DFT results

Cs2LiYCl6 (P4/mmm) (P4/mmm order with 67% unlike pairs) was studied in PET-MAD-S 1.6 (machine-learned potential), where its volume equals 29 Å³ per atom. Measurements on Cs2LiYCl6 (Fm-3m) find a volume of 28.82 Å³/atom (diffraction).